Simulation summary

Formula; Symmetry; Case; Functional; Result; experiment
HgMg2Se5Zn2; #119; at 1.5 GPa; DFT-r2SCAN; "unit-cell edge length a 4.107 Å; c-axis length 29.36 Å; crystallographic density Dx 5.194 g/cm³; mean distance to the closest neighbouring atom 2.498 Å"; -
CHgN2; #14; under biaxial strain of +1.5% in the (010) plane; r2SCAN+rVV10; "unit-cell edge length a 5.569 Å; lattice constant b 6.913 Å; c-axis length 6.825 Å; crystallographic density Dx 6.533 g/cm³; mean distance to the closest neighbouring atom 1.434 Å; distance from carbon to the closest atom in its first coordination shell 1.186 Å"; CHgN2 (P21/c): a = 5.552 Å (diffraction by Liu et al., on the paper's own axes)
CrB-type BTa; -; under biaxial strain of -0.8% in the (001) plane; DFT-r2SCAN; "unit-cell edge length a 3.251 Å; lattice constant b 8.617 Å; c-axis length 3.170 Å; crystallographic density Dx 14.35 g/cm³; mean distance to the closest neighbouring atom 2.141 Å; distance from tantalum to the closest atom in its first coordination shell 2.385 Å"; "BTa (Cmcm): a = 3.28, b = 8.67, c = 3.15 Å (polycrystal, X-ray diffraction, on the paper's own axes); unstrained BTa (orthorhombic, Cmcm): density 14.2 g/cm³ (298 K)"
V2Co3; I4/mmm; at 8 GPa; DFT-r2SCAN; "unit-cell edge length a 2.508 Å; c-axis length 17.57 Å; crystallographic density Dx 8.375 g/cm³; mean distance to the closest neighbouring atom 2.437 Å; distance from vanadium to the closest atom in its first coordination shell 2.474 Å; longest V bond length in the first coordination shell 2.579 Å"; -